Calculated properties

MoOICl<sub>3</sub> (P1, No. 1) by LDA (remark: doubtful: the cell and its end members may not have kept one structure) => alloy formation enthalpy from the I4 parent compounds MoOCl<sub>4</sub> and MoOI<sub>4</sub> 11.46 meV atom⁻¹
Al<sub>4</sub>TiO<sub>8</sub> (C2/m, No. 12), substitutional Pb impurity at the Al site (4-fold site), substitution level 1/12 by LDA => total spin magnetic moment of the cell 1 μB, max. atomic spin moment m<sub>s</sub> 0.445 μB
Zr3MoN6 (Cmc21) by PET-OMat-S (machine-learned potential) => θ<sub>D</sub> from elastic constants 511.4 K
SrSeO<sub>3</sub>(001) (P2<sub>1</sub>/m, No. 11), film thickness 6.2 Å by PBEsol+D3(BJ) => ionization potential (IP) 5.65 eV
wurtzite-stannite Cu₂ZnGeS₄ (#31), I_S center (site 1 of 3), 1 in 16 by RS-DDH => theoretical maximum gap around the Fermi energy 0.591 eV, theoretical energy gap between occupied and unoccupied states 0.514 eV, total spin magnetic moment of the cell 1 μB, max. atomic spin moment m<sub>s</sub> 0.178 μB; vs lab value: undoped Cu2ZnGeS4 (Pmn21): band gap = 2.02 eV (300 K, polarized absorption)
Rh<sub>5</sub>Sn (Cmmm, No. 65), neutral vacancy on the Rh sublattice (site 1 of 3), Rh-rich environment, 36 atoms per supercell by r2SCAN => energy of formation 1.05 eV
Na<sub>3</sub>Ba<sub>3</sub>PBi<sub>2</sub>(10-10) (P-62m, No. 189), film thickness 7.2 Å by PBEsol => CBM depth below vacuum 2.92 eV
Hf<sub>5</sub>RuZn<sub>4</sub> (P4/mmm, No. 123) by PET-OMat-S (machine-learned potential) => ΔH<sub>f</sub> -0.31 eV/atom
AuAl<sub>8</sub>(001) (I4/mmm, No. 139), film thickness 6.0 Å by MGGAC => E<sub>vac</sub> − E<sub>F</sub> 4.77 eV
MgAu<sub>2</sub>F<sub>8</sub> (C2/m, No. 12) by HISS+SOC => theoretical minimum direct band gap 4.941 eV
ScGeNbO<sub>6</sub> (P4<sub>2</sub>nm, No. 102) by r2SCAN => ΔH<sub>f</sub> -2.79 eV/atom
Ru<sub>2</sub>Co<sub>2</sub>NiSi<sub>10</sub>(110) (C2/m, No. 12), film thickness 9.1 Å by rMS-RPBEl (remark: doubtful: it includes the strain energy of another functional's geometry) => surface energy γ 1.75 J m⁻²
MnAl (Pm-3m, No. 221), substitutional Zn impurity at the Mn site, substitution level 1/16 by r2SCAN => energy of substitution 0.61 eV
BaHf2O5 (C2/m) by r2SCAN => lattice parameter along the a axis 18.24 Å, lattice parameter b 4.098 Å, lattice parameter c 9.807 Å
Sc<sub>2</sub>InAl<sub>2</sub>N<sub>5</sub> (Imm2, No. 44), neutral In-on-Sc antisite (site 2 of 2), 50-atom cell, chemical potentials of the pure elements by BLYP (remark: doubtful: it includes the strain energy of another functional's geometry) => energy of formation 5.97 eV
Hf<sub>2</sub>TiSiO<sub>8</sub> (I-4m2, No. 119), substitutional Bi impurity at the Ti site, substitution level 1/4 by MS1 => total spin magnetic moment of the cell 1 μB, max. atomic spin moment m<sub>s</sub> 0.328 μB
BaMg2AgZn (I4mm) by PBEsol => V/N 25.3 A^3/atom
L21 MnCo<sub>2</sub>Al, substitutional Ni impurity at the Co site, 6.25% Ni substitution by PBEsol => lattice parameter along the a axis 5.632 Å, mean dopant–neighbour distance over the 8 closest atoms 2.454 Å, ΔV<sub>atom</sub>/V<sub>atom</sub> 0.365 %
YSc<sub>4</sub>AlN<sub>6</sub> (Cm, No. 8), neutral vacancy on the Sc sublattice (site 4 of 4), 24-atom cell, chemical potentials of the pure elements by SCAN (remark: doubtful: it includes the strain energy of another functional's geometry) => energy of formation 10.28 eV
Ag<sub>7</sub>In<sub>3</sub> (P-1, No. 2), neutral vacancy on the Ag sublattice (site 1 of 4), periodic cell with 30 atoms by PBEsol => D(E) averaged from about 0.4 eV below to about 0.4 eV above E<sub>F</sub> 0.294 states/eV per atom
Zr<sub>2</sub>RuPd (P4/mmm, No. 123) by r2SCAN => lattice parameter along the a axis 3.257 Å, lattice parameter c 6.769 Å
Al5Ga3As6Sb2 (Cm) by MACE-MPA-0 (machine-learned potential) => ΔH<sub>f</sub> -0.35 eV/atom
Rb2CrH5 (P4/mmm), Cd substituting for Cr, 1 in 4 by PBEsol+SOC (remark: not the ground state; doubtful) => theoretical maximum gap around the Fermi energy 0.896 eV
CdO (P6<sub>3</sub>mc, No. 186), neutral H in an interstitial position, periodic cell with 32 atoms by r2SCAN => largest displacement of a host atom 0.718 Å
MgZrZn<sub>2</sub> (P4/mmm, No. 123) by r2SCAN => D(E) averaged from about 0.2 eV below to about 0.2 eV above E<sub>F</sub> 0.480 states/eV per atom, average band velocity magnitude at E<sub>F</sub> 5.474 10⁵ m/s
Ti<sub>3</sub>Co<sub>2</sub>Cu (P4/mmm, No. 123) by SOGGA => total magnetic moment per atom 0.00 μB per atom
eldfellite (NaFeS<sub>2</sub>O<sub>8</sub>), neutral vacancy on the S sublattice, 36-atom cell, chemical potentials of the pure elements by GAM (remark: not the ground state; doubtful: it includes the strain energy of another functional's geometry) => energy of formation 7.95 eV
ScHfCu(110) (I4mm, No. 107), film thickness 6.7 Å by r2SCAN => D(E) averaged from about 0.2 eV below to about 0.2 eV above E<sub>F</sub> 1.082 states/eV per atom
ordered MgS<sub>0.2</sub>Te<sub>0.8</sub>(100) (I-4m2, No. 119), film thickness 4.5 Å by r2SCAN (remark: doubtful: the cells may differ in a second way, such as a distortion that only some of them made, so their differences needn't come from the stated change) => CBM depth below vacuum 2.91 eV
Sr<sub>2</sub>PtIn<sub>6</sub>(10-10) (P-3m1, No. 164), film thickness 17.1 Å by r2SCAN => mean nearest-neighbour distance 2.929 Å, z<sub>max</sub> − z<sub>min</sub> of the slab's atomic positions 15.12 Å, separation of the closest pair of atoms 2.747 Å
Nb<sub>2</sub>VAu(110) (P4/mmm, No. 123), film thickness 9.1 Å by HISS => theoretical band gap 0.00 eV
CsZnAs(010) (C2/m, No. 12), film thickness 10.4 Å by HSE06 => ionization potential (IP) 3.65 eV